C4H18N2O9P2 (P-1): calculated and measured properties

Volume. Calculations give 8.25 Å³/atom with r2SCAN+rVV10. Measurements give 8.70 Å³/atom (diffraction).